Pb₂SnTiO₆ (P4/mmm), pressure: 3 GPa | PBEsol | calculated band gap Eg 1.79 eV
HfO2 (P42/nmc) | PET-OMAD-S+D3(BJ) (machine-learned potential) | isotropic shear modulus μ (Hill approximation) 87.18 GPa | aggregate Young's modulus Y (VRH) 227.9 GPa | C11 396.1 GPa | C12 226.9 GPa | C13 64.44 GPa | C33 321.3 GPa; vs experimental value: HfO2 (P21/c): shear modulus = 109.2 GPa (powder, sonic resonance at room temperature); HfO2 (phase not stated): Young's modulus = 220 GPa
Ge₃N₄ (I4̄3d) | r2SCAN | relative permittivity εr (electronic contribution, averaged over directions) 5.346
AlV2O4 (Fd-3m) | PBEsol | net magnetic moment μ 0.15 μB/atom
InGaAlN₃ (Imm2) | HSE06@PBE | calculated Eg (direct) 2.220 eV
CsH2SbO4 (P21), -0.75% biaxial strain in the (001) plane | PBE | lattice parameter a 5.124 Å | lattice parameter b 6.970 Å | c-axis lattice parameter 8.518 Å | theoretical density 3.613 g/cm³ | mean NN distance 1.523 Å | shortest Sb–X distance (X in the first shell) 1.881 Å
AlB2-type CrB₂ (P6/mmm), pressure: 8 GPa | r2SCAN | mean density of states in a window of roughly ±0.2 eV centred on EF 0.394 states/eV per atom | average band velocity magnitude at EF 3.407 10⁵ m/s | spin polarisation near the Fermi level 65.71 % | max. atomic spin moment ms 2.093 μ_B; vs experimental value: CrB2 (hexagonal C32 (AlB2-type), P6/mmm) at ambient pressure: ordered moment = 0.5 μB (single crystal, for Cr, neutron scattering)
Ti₄NbN₅ (C2/m), ε_[100] = +1%, uniaxial | PBE | mean density of states in a window of roughly ±0.2 eV centred on EF 0.437 states/eV per atom | strain energy Es 1.110 meV atom⁻¹ | uniaxial stress (tension positive) 3.704 GPa
NiCu4Sn (P63mc) | PBE | lattice parameter a 4.931 Å | c-axis lattice parameter 7.736 Å
GaAlP2 (P3m1), at 6 GPa | GFN1-xTB (tight binding) | volume per atom 20.4 Å³ per atom
LiTiWO₅ (Amm2), ε_[001] = +1.5%, uniaxial | PBE | calculated band gap Eg 0.00 eV
TaNb₂TiN₄ (R3m), constrained to the TaNb₂VN₄ lattice | LAK | mean density of states in a window of roughly ±0.2 eV centred on EF 0.423 states/eV per atom
Hf₂SnGeO₈ (P2/m) | SevenNet-0 (machine-learned potential) | isotropic shear modulus μ (Hill approximation) 91.38 GPa | aggregate Young's modulus Y (VRH) 236.4 GPa | Poisson's ratio (Hill) 0.293 | longitudinal sound velocity vl (polycrystalline) 6.311 km s⁻¹ | isotropic aggregate VS 3.412 km s⁻¹ | Debye temperature (elastic) 496.2 K
Li₂MgPb (P6₃/mmc), (101̄0)-plane biaxial strain: +2.4% | r2SCAN | strain energy Es 4.848 meV atom⁻¹ | ⟨σ∥⟩ (tension positive) 1.375 GPa
SnF₂ (P4₁2₁2), ε_[100] = +0.8%, uniaxial | PBE | volume per atom 20.0 Å³ per atom; vs experimental value: unstrained SnF2 (P212121): volume = 18.11 Å³/atom (diffraction)
VMoN2 (P-3m1), +3% uniaxial strain along [0001] | rSCAN | mean density of states in a window of roughly ±0.2 eV centred on EF 0.492 states/eV per atom | average band velocity magnitude at EF 4.912 10⁵ m/s
brannerite-type ZnV2O6 (C2/m), -2.4% biaxial strain in the (001) plane, other dimensions held | r2SCAN | mean NN distance 1.736 Å | shortest Zn–X distance (X in the first shell) 1.948 Å | first-shell Zn bond distance (max.) 2.172 Å
Mo4SSe6Te (Pm), +4.5% uniaxial strain along [010] | HSE06@PBE | calculated Eg (direct) 1.513 eV
HfNb₂TiC₄ (C2/m), (100)-plane biaxial strain: -1.5% | PW91+SOC | mean density of states in a window of roughly ±0.2 eV centred on EF 0.328 states/eV per atom
wurtzite GaP (P6₃mc), +5.4% [0001]/[112̄0] shear strain | GFN1-xTB (tight binding) | strain energy Es 6.594 meV atom⁻¹ | shear stress σs 1.739 GPa
Li₄Cl₃Br (Cmmm), ε_[100] = -3%, uniaxial | revPBE | volume per atom 18.8 Å³ per atom
Ge₄SSe₃ (Pmc2₁) | rev-vdW-DF2 | lattice parameter a 7.674 Å | lattice parameter b 4.368 Å | c-axis lattice parameter 10.90 Å | theoretical density 5.085 g/cm³ | mean NN distance 2.526 Å | shortest Se–X distance (X in the first shell) 2.574 Å
rhombohedral KNbO3 (R3m) | PBE | volume per atom 13.4 Å³ per atom; vs experimental value: KNbO3 (P4mm): volume = 12.98 Å³/atom (diffraction)
Sn₃N₄ (Fd3̄m), pressure: 20 GPa | PBE+D3(BJ) | calculated Eg (direct) 1.600 eV; vs experimental value: Sn3N4 (γ, spinel, Fd-3m) at ambient pressure: band gap = 1.55 eV
LiYNCl (R3m) | GW (G0W0 from PBE) | calculated Eg (direct) 4.755 eV
Li₄AgBr₅ (I4/mmm), pressure: 1 GPa | PBE | volume change -3.228 %
AlSb | PBE (remark: without LO-TO splitting) | highest phonon wavenumber at q = 0 (without LO–TO splitting) 305 1/cm; vs experimental value: highest zone-centre phonon = 319 cm⁻¹ (infrared reststrahlen reflectivity)
LiSrZrNbO₆ (F4̄3m) | optB88-vdW (remark: doubtful) | harmonic average of the effective mass of holes over crystal directions 1.466 mₑ
cubic CsO4Cl (F-43m), +3.6% biaxial strain in the (111) plane, other dimensions held | HSE06@PBE | calculated band gap Eg 7.02 eV
MnFeNi (P3m1), +5.4% [0001]/[11̄00] shear strain | PBEsol | mean density of states in a window of roughly ±0.2 eV centred on EF 1.272 states/eV per atom | average band velocity magnitude at EF 2.812 10⁵ m/s | strain energy Es 11.63 meV atom⁻¹ | shear stress σs 6.897 GPa
SbGa2AlP4 (P-4m2) | PBEsol+D3(BJ) | volume per atom 22.0 Å³ per atom
SnPtSe₂S₂, two-dimensional crystal, isotropic in-plane strain of +3% | PBEsol | frequency of the lowest Γ-point optical mode (negative values denote imaginary frequencies) 85.39 1/cm